Computed values

LiGeP [R3m] / PBEsol / Hill-averaged shear modulus G$_H$: 27.31 GPa / Young's modulus (Voigt–Reuss–Hill average): 67.83 GPa / elastic stiffness c11: 124.8 GPa / elastic stiffness c12: 24.39 GPa / elastic stiffness c13: 19.98 GPa
wadsleyite (Mg2SiO4) [Imma], +1.2% biaxial strain in the (001) plane / r2SCAN+rVV10 / computed VBM–CBM gap: 5.4 eV [experiment: unstrained Mg2SiO4 (forsterite, Pnma): band gap = 8.4 eV (single crystal)]
Mg4SnSiO8 [P3m1] / LDA / computed VBM–CBM gap: 3.0 eV
MgGaInS$_4$ [R3m] / HSE06 / computed VBM–CBM gap: 1.7 eV
CuNiLa$_2$ [P4/mmm] / HSE06 (remark: doubtful: it includes the strain energy of another functional's geometry) / formation enthalpy: -0.2 eV atom⁻¹
Sn$_2$SSe$_3$ [P$\bar{1}$] / PET-MAD-S 1.6 (machine-learned potential) (remark: doubtful: it includes the strain energy of another functional's geometry) / formation enthalpy: -0.4 eV atom⁻¹
Cu$_6$Co$_3$TiZr$_2$ [Fmmm] / r2SCAN / maximum first-shell bond length around titanium: 2.697 Å
infinite-layer FeCaO$_2$ [P4/mmm] / PBEsol (remark: doubtful: two programs disagree under PBEsol) / reflectance (589 nm): 44.14 % / extinction coefficient k at 589 nm: 1.624 / extinction coefficient k at 193 nm: 0.793
In$_2$GeS [Pmn2$_1$] / sX-LDA / computed VBM–CBM gap: 0.0 eV
InBiBa$_2$S$_5$ [Cmc2$_1$] / HSE06 / computed VBM–CBM gap: 2.4 eV [experiment: band gap = 1.55 eV (UV-vis-NIR optical absorption)]
Pt$_3$Fe$_4$Mn [Pmm2] / PBEsol+DMFT (remark: not the ground state) / computed VBM–CBM gap: 0.0 eV
Al$_3$CuP$_2$Se$_2$ [P$\bar{4}$m2] / vdW-DF-cx / bulk modulus K: 76 GPa
Fe$_2$NbZrP$_2$ [Pmn2$_1$] / r2SCAN / maximum first-shell bond length around iron: 2.462 Å
Sn4GeS4Se6 [P3m1] / r2SCAN+D3(BJ) / hole effective mass (harmonic mean over directions): 0.596 m_0
Ag$_3$AuBa$_2$Ge$_4$ [P$\bar{4}$m2], at a pressure of 1.5 GPa / r2SCAN / lattice constant a: 4.586 Å / c lattice constant: 10.71 Å / volumetric mass density: 8.001 g/cm^3 / average nearest-neighbor distance ⟨d$_{NN}$⟩: 2.825 Å / minimum first-shell distance around Au: 2.660 Å / maximum first-shell bond length around gold: 2.660 Å
ZrNi6Ge6 [P6/mmm] / PBEsol / electronic DOS in a window of about ±0.4 eV centered on the Fermi energy: 0.613 states/eV per atom / Hill-averaged shear modulus G$_H$: 72.60 GPa / Young's modulus (Voigt–Reuss–Hill average): 190.7 GPa / elastic stiffness c11: 243.8 GPa / elastic stiffness c12: 123.1 GPa / elastic stiffness c13: 109.7 GPa
SnPd$_2$SrP [I4mm], ε$_{biax}$ = -1.2% in the (001) plane / LDA / electronic DOS in a window of about ±0.2 eV centered on the Fermi energy: 0.477 states/eV per atom
AgNb$_3$ [Pm$\bar{3}$n] / r2SCAN / volumetric mass density: 9.005 g/cm^3 / average nearest-neighbor distance ⟨d$_{NN}$⟩: 2.689 Å / lattice constant a: 5.224 Å / average Ag-site bond length (12 nearest neighbors): 2.920 Å
AlFe$_2$B$_2$ MAB phase, applied [100]–[001] shear of +3.6% / TASK / electronic DOS in a window of about ±0.2 eV centered on the Fermi energy: 0.222 states/eV per atom / spin polarisation of the electronic states near the Fermi level: -9.99 % / maximum site-projected spin moment: 1.742 Bohr magnetons [experiment: unstrained AlFe2B2 (orthorhombic AlFe2B2 type, Cmmm): ordered moment = 1 μB (powder, for Fe, magnetometry)]
zircon-type VYbO$_4$ / HSE06 / elastic stiffness c33: 339.9 GPa / elastic stiffness c44: 52.73 GPa / isotropic Poisson ratio (VRH): 0.326 / isotropic aggregate V$_P$: 6.100 km s⁻¹ / shear sound speed (polycrystalline): 3.098 km s⁻¹ / Θ$_D$ (elastic): 443.7 K
InPtSi [P4/nmm], uniaxial [110] strain of +1.5% / LDA (VWN) / electronic DOS in a window of about ±0.2 eV centered on the Fermi energy: 0.346 states/eV per atom
Ba5Sr3Ca2Zn2 [I4mm], I4mm order with 29% unlike pairs / rev-vdW-DF2 / electronic DOS in a window of about ±0.4 eV centered on the Fermi energy: 1.233 states/eV per atom
Ag$_2$Rh$_2$Ca$_3$SrN$_2$ [Fmmm] / HSE06 / bulk modulus K: 74 GPa
Sc$_2$Ca$_3$O$_6$ [I4/mmm], at the lattice parameters of Ca$_3$Al$_2$O$_6$ / mBEEF / hole effective mass (harmonic mean over directions): 1.136 m_0
Y$_2$Ba$_2$S$_5$ [Ima2] / r2SCAN / hole effective mass (harmonic mean over directions): 0.551 m_0
ZrHf$_3$Sb$_2$As$_2$ [P$\bar{3}$m1], ε$_{biax}$ = +3% in the (10$\bar{1}$0) plane / r2SCAN / V/N: 22 Å³/atom
MgCdSe2 [Amm2], +0.5% biaxial strain in the (100) plane / DD-r2SCANH / computed VBM–CBM gap: 2.9 eV
Ga$_5$Pt$_2$ [R$\bar{3}$m] / PET-OMAD-S (machine-learned potential) / Hill-averaged shear modulus G$_H$: 17.00 GPa / Young's modulus (Voigt–Reuss–Hill average): 48.14 GPa / elastic stiffness c11: 97.78 GPa / elastic stiffness c12: 84.20 GPa / elastic stiffness c13: 78.61 GPa / elastic stiffness c33: 222.0 GPa
CoOF [P4$_1$2$_1$2], at the lattice parameters of TiOF / HSEsol / maximum site-projected spin moment: 3.110 Bohr magnetons
FeWV$_6$ [P4/mmm] / r2SCAN / volumetric mass density: 8.642 g/cm^3 / average nearest-neighbor distance ⟨d$_{NN}$⟩: 2.556 Å / lattice constant a: 4.183 Å / c lattice constant: 5.988 Å / average Fe-site bond length (8 nearest neighbors): 2.540 Å
Ni$_4$Fe$_3$Mo$_2$ [C2/m] / r2SCAN (remark: doubtful) / electronic DOS in a window of about ±0.2 eV centered on the Fermi energy: 0.610 states/eV per atom / spin polarisation of the electronic states near the Fermi level: -38.28 % / maximum site-projected spin moment: 2.634 Bohr magnetons
MgSnF6 [P-31c] / SevenNet-0 (machine-learned potential) / Hill-averaged shear modulus G$_H$: 28.37 GPa / Young's modulus (Voigt–Reuss–Hill average): 64.39 GPa / elastic stiffness c11: 50.22 GPa / elastic stiffness c12: 7.32 GPa / elastic stiffness c13: 19.53 GPa / elastic stiffness c33: 87.14 GPa